DFT results

Compound	Space group	System	Functional	Remark	Result	experiment
RuTa₃O₈	Cmmm	-	PET-OMat-S (machine-learned potential)	-	lowest optical phonon frequency at Γ (imaginary shown as negative) -60.49 1/cm	-
K₆CdCl₈	Fm3̄m	-	PET-MAD-S 1.6 (machine-learned potential)	-	lowest optical phonon frequency at Γ (imaginary shown as negative) 58.82 1/cm	-
MgZnO₂	Pm	(010) plane strained biaxially by -1%	PBE	-	mean atomic volume 12.3 Å3/atom	-
InGa₂P₃	Imm2	(001) plane strained biaxially by -2%	PET-MAD-S 1.6 (machine-learned potential)	-	mean atomic volume 21.5 Å3/atom	-
Mg4As2Se	P4/mmm	-	PET-OMat-S (machine-learned potential)	-	mean atomic volume 23.3 Å3/atom	-
ZrSi3C2Ge2	P3m1	-	PET-OMat-S (machine-learned potential)	doubtful: it includes the strain energy of another functional's geometry	formation energy per atom 0.07 eV atom⁻¹	-
CsRbLi₄Br₆	C2/m	-	PBE	-	average electron effective mass 0.36 m_0	-
TiGeO₄	Cmmm	-	PBE	doubtful	εs 149.2	-
ZrTiO₄	Pmma	(001) plane strained biaxially by -3%	HSE06	-	calculated band gap 3.88 eV	unstrained ZrTiO4 (alloy, Pbcn): band gap 3.65 eV (diffuse reflectance at room temperature)
Hf₄S₅Te₃	Pm	under uniaxial strain of +3% in the [010] direction, other dimensions fixed	PBE+D3(BJ)	-	energy relative to the unstrained structure 6.094 meV per atom; uniaxial normal stress (compression negative) 2.917 GPa	-
Pb₂Zn₂S₃Se	P3m1	keeping the Cd₂Zn₂S₃Se lattice	PBEsol	-	hole effective mass (harmonic mean over directions) 0.900 m_0	-
GeBi₄Te₇	P3̄m1	under 1 GPa	LDA	-	average electron effective mass 0.11 m_0	GeBi4Te7 (P-3m1): electron mass 0.27 m_e (298 K, conductivity mass, strongly degenerate n-type, plasma-edge reflectivity)
MnGa₄	Im3̄m	-	PBE+rVV10L	-	formation energy per atom -0.19 eV atom⁻¹	-
Pd₃Nb₂Te₈	Pbam	-	r²SCAN	-	calculated band gap 0.26 eV	-
KScSTe	R3m	uniaxial strain ∥ [112̄0]: -0.75%	MACE-MPA-0+D3(BJ) (machine-learned potential)	-	energy relative to the unstrained structure 0.287 meV per atom; uniaxial normal stress (compression negative) -0.463 GPa	-
1T-NbSe₂	-	-	GFN1-xTB (tight binding)	-	mean atomic volume 17.3 Å3/atom	NbSe2 (P-6m2): volume 22.24 Å³/atom (diffraction)
rock-salt SrSe	Fm-3m	-	r²SCAN	-	calculated smallest direct gap 3.236 eV	smallest direct gap 4.47 eV (NaCl type, single crystal, 2 K, direct gap at X point)
LiCa₃MgB₃N₆	R3̄m	(0001) plane strained biaxially by +2.4%	LDA	-	calculated smallest direct gap 2.463 eV	-
HfTaCN	R3m	-	MACE-MPA-0 (machine-learned potential)	-	mean atomic volume 11.4 Å3/atom	-
RuCo₃Si₄	R3	-	PBEsol	-	ρ_calc 7.226 g/cm³; ⟨dNN⟩ 2.305 Å; unit cell dimension a 6.315 Å; c 7.790 Å; average of the 13 shortest interatomic distances from the Ru site 2.584 Å	-
hexagonal GaN	-	-	PBEsol	-	lowest optical phonon frequency at Γ (imaginary shown as negative) 136.1 1/cm; direction-averaged optical dielectric constant 5.866; n∞ (orientational average) 2.422	electronic permittivity 5.35 (wurtzite, high-frequency), refractive index 2.35 (wurtzite, at 1000 nm)
MgCd₂S₃	P6₃mc	(101̄0) plane strained biaxially by -2%	PBE	-	mean atomic volume 24.6 Å3/atom	-
hexagonal InGaO₃	-	under uniaxial strain of +3% in the [0001] direction, other dimensions fixed	r2SCAN+rVV10	doubtful	hole effective mass (harmonic mean over directions) 1.742 m_0	-
In3Ga2AlN6	P3m1	-	PET-OMat-S (machine-learned potential)	-	lowest optical phonon frequency at Γ (imaginary shown as negative) 56.37 1/cm	-
L12 Ni₃Mn	-	-	MACE-MPA-0 (machine-learned potential)	-	Voigt–Reuss–Hill shear modulus 99.79 GPa; Young's modulus (Voigt–Reuss–Hill average) 255.0 GPa; single-crystal elastic constant C11 285.9 GPa; single-crystal elastic constant C12 144.1 GPa; single-crystal elastic constant C44 125.5 GPa; ν_VRH 0.278	-
K₅PS₄Cl₂	Amm2	-	PET-MAD-S 1.6 (machine-learned potential)	-	formation energy per atom -1.51 eV atom⁻¹	-
LiVTe₂	R3̄m	-	PET-OMat-S (machine-learned potential)	-	compression modulus 33 GPa	-
AlAu	R-3m	-	LDA	-	calculated band gap 0.00 eV	AlAu (monoclinic B31, P21/m): band gap 0 eV (metallic, no gap)
SrNiSnH	P4/nmm	+1.2% biaxial strain in the (100) plane	PET-OMat-S (machine-learned potential)	-	mean atomic volume 20.2 Å3/atom	-
VCr₃C₄	Pmmm	keeping the VCr₃N₄ lattice	PBE	-	⟨dNN⟩ 2.065 Å; average of the 6 shortest interatomic distances from the C site 2.072 Å	-
Li₂TaNbO₆	R3	(0001) plane strained biaxially by +2%	PBE	-	unit cell dimension a 5.293 Å; c 13.81 Å; ρ_calc 5.705 g/cm³; ⟨dNN⟩ 1.958 Å; distance from niobium to the closest atom in its first coordination shell 1.905 Å; maximum distance from Nb to its first-shell neighbors 2.130 Å	-
Sr₂HfNbO₆	P4/mmm	-	SevenNet-0 (machine-learned potential)	without LO-TO splitting	highest optical phonon frequency at Γ 679 1/cm	-